formula  symmetry  system  method  remark  result  experiment
TiGaAl2  I4/mmm  -  r²SCAN  -  bulk modulus 115 GPa  -
Ti6Sn2O  P-3m1  -  r²SCAN  -  volume 16.1 Å³/atom  -
Ti2InN  R-3m  -  r²SCAN  -  density 6.39 g/cm³; cohesive energy 5.30 eV/atom; states at Fermi level 0.531 per eV per atom  Ti2InN (P63/mmc): density = 6.54 g/cm³ (theoretical density from lattice parameters)
Zr2TaAlC2  P63/mmc  -  r²SCAN  -  formation energy -0.79 eV/atom  -
Sr23CuW7ReO48  P1  -  r2SCANh  -  density 6.12 g/cm³; energy above competing phases 14 meV/atom  -
Nb3Al2C  P4_132  (210) slab  r2SCAN+rVV10  -  work function 4.10 eV  -
TlCuZn12S14  P1  (2-31) slab  r²SCAN  -  surface energy 0.53 J/m2  -
Mg2CdS3  C2/m  ion: Mn2+, site: Cd  r2SCAN+U, scaled to measurement  -  energy of Mn²⁺'s emission from r2SCAN+U 1.93 eV  -
Ba2PdHfO5  P4/mmm  -  HSE  -  theoretical least direct gap 3.38 eV; theoretical band gap with spin-orbit coupling 3.32 eV; density 7.73 g/cm³; energy above competing phases 15 meV/atom  -
SrMg2N2  P-3m1  (01-11) surface  the study of a molecule's splitting in DFT (r2SCAN, on a path from the gas that only a learned potential relaxed)  on (01−11)  barrier to splitting gaseous H2O in r2SCAN 0.00 eV  -
Sc2TaS6  P-31m  -  r2SCAN+D4  -  volume 21.3 Å³/atom  -
YCuI4  P4/nbm  -  r2SCAN+D4  -  formation energy -1.04 eV/atom  -
InAl2As3  Cmc2_1  -  r2SCAN, without spin-orbit coupling, at 300 K  -  density-of-states mass of the electrons 0.22 mₑ; density-of-states mass of the holes 1.13 mₑ  -
Zn2SnSiN4  Pna2_1  (010) slab  r2SCAN+rVV10  -  surface energy 1.90 J/m2  -
KYPd6Se8  Pm-3  -  r²SCAN  -  formation energy -0.74 eV/atom  -
cubic Hf3N4  I-43d  -  r2SCANh  -  theoretical least direct gap 1.96 eV; theoretical band gap with spin-orbit coupling 1.85 eV; density 13.06 g/cm³; energy above competing phases 87 meV/atom  band gap = 1.8 eV (cubic Th3P4 type, nearly direct; spectroscopy combined with theory, soft X-ray spectroscopy), band gap = 2.05 eV (soft X-ray absorption and emission spectroscopy), density = 13.06 g/cm³ (cubic (c-Hf3N4))
Sc3PdAl2  Fd-3m  -  r²SCAN  -  density 4.25 g/cm³; energy above competing phases 15 meV/atom; cohesive energy 4.52 eV/atom; states at Fermi level 0.71 per eV per atom  -
LiNbF6  P-31c  -  optB86b-vdW  -  theoretical band gap 5.52 eV  -
MgIn3As3Te  R3m  -  r2SCAN+rVV10  -  shear modulus 23 GPa; Young's modulus 59 GPa  -
Hf6Pb3C4  P6_3/mmc  (0001) slab  GGA-PBEsol  -  surface energy 0.23 J/m2  -
ScTe  P4/nmm  -  r2SCAN+rVV10  -  formation energy -1.30 eV/atom  -
Ti3V3C5  Cm  dilute Cu solute  r²SCAN  -  heat of solution of Cu 3.14 eV; heat of solution of Cu at saturation 3.14 eV; change of volume by one atom of Cu -0.4 Å³; excess of the heat at saturation over that from the element 0.00 eV  -
Ni6IrCu  Cmmm  -  r²SCAN  -  volume 11.2 Å³/atom  -
Be2AlSbTe2  P6_3mc  -  r2SCAN+rVV10  -  density 4.74 g/cm³; cohesive energy 3.54 eV/atom  -